1. TaCo4Ga3 (I4/mmm), (100) surface, 10.2 Å film: PBEsol WF 4.8 eV
2. tetragonal LaIr4B4 (P42/n): r²SCAN N(E) within ~0.4 eV of EF 0.307 states/eV per atom
3. stannite copper cadmium germanium sulfide, Si at the Ge position, on 1 of 4 sublattice sites: HSE06 (remark: doubtful: it includes the strain energy of another functional's geometry) substitutional energy -0.9 eV
4. SrPtAs (P-6m2), (11-20) surface, 10.6 Å film: HSEsol WF 3.9 eV
5. ramsdellite titanium(IV) oxide, Ir at the Ti position, on 1 of 8 sublattice sites: r²SCAN total spin moment per cell 1 μB, maximum atom-resolved spin moment 0.523 μB
6. orthorhombic CaThBr6 (Pmma), freestanding sheet, 2-layer: HSE06+D3(BJ) (remark: doubtful: the cell may not be fully relaxed) calculated lowest direct bandgap 3.311 eV
7. tetragonal YAuO (100) surface (P4/nmm), d_slab = 5.7 Å: HSE06 ionisation energy 3.7 eV
8. hexagonal Sc2Fe3Cu (10-10) surface (P63/mmc), d_slab = 4.2 Å: r²SCAN surface energy 1.8 J/m2
9. trigonal Ta3CrAl2C2 (P3m1): optB88-vdW N(E) within ~0.4 eV of EF 0.474 states/eV per atom
10. tetragonal CaAgF4 (101) surface (I41/a), d_slab = 9.9 Å: HSE06 WF 7.0 eV
11. Ag6InGa8 (R-3), neutral Ag vacancy, 30-atom cell, from the pure elements: r²SCAN defect formation energy 0.4 eV
12. tetragonal YFeB (P4/nmm), neutral B monovacancy, 24-atom host supercell: HISS N(E) within ~0.4 eV of EF 0.372 states/eV per atom, spin polarization ratio near the Fermi energy -4.74 %, total spin moment per cell 12.83 μB, maximum atom-resolved spin moment 2.319 μB
13. clinopyroxene magnesium metagermanate (C2/c), Ni at the Mg position (site 1 of 2), on 1 of 8 sublattice sites: DD-r2SCANH calculated width of the largest electronic gap close to EF 6.291 eV, calculated E_LUMO − E_HOMO 6.291 eV, total spin moment per cell 2 μB, maximum atom-resolved spin moment 1.807 μB [experimental value: undoped MgGeO3 (Pbca): optical gap = 5.68 eV (polycrystal, 295 K, diffuse reflectance)]
14. tetragonal MnAlSi (001) surface (P4/nmm), d_slab = 11.4 Å: LDA N(E) within ~0.2 eV of EF 0.848 states/eV per atom, spin polarization ratio near the Fermi energy -32.05 %, maximum atom-resolved spin moment 1.496 μB
15. trigonal Cu2Al3 (P-3m1), Cd at the Cu position, on 1 of 12 sublattice sites: PBEsol+D3(BJ) (remark: doubtful: it includes the strain energy of another functional's geometry) substitutional energy 1.9 eV
16. tetragonal Pt8Al (100) surface (I4/mmm), d_slab = 16.5 Å: HSE06 calculated Eg 0.0 eV